Q: What does r2SCAN+rVV10 give for TiRh2NiB [P4/mmm]?
A: The computed band gap is 0.00 eV.

Q: What does MVS give for Tl₃In₂Cl₂Br₃ [#8] (-1.2% isotropic strain within the (001) plane)?
A: The computed band gap is 1.85 eV.

Task: estimate the mBJ result for rocksalt zinc(II) oxide (under uniaxial strain of +1.5% in the [001] direction, other dimensions fixed).
Answer: computed band gap 2.72 eV
Experimentally, unstrained ZnO (wurtzite, P63mc) has a band gap of 3.38 eV.

Q: What does HSE06 hybrid DFT give for dirubidium selenide (Rb₂Se) [#43] (lattice parameters set to Cs₂Se values)?
A: The computed band gap is 2.19 eV.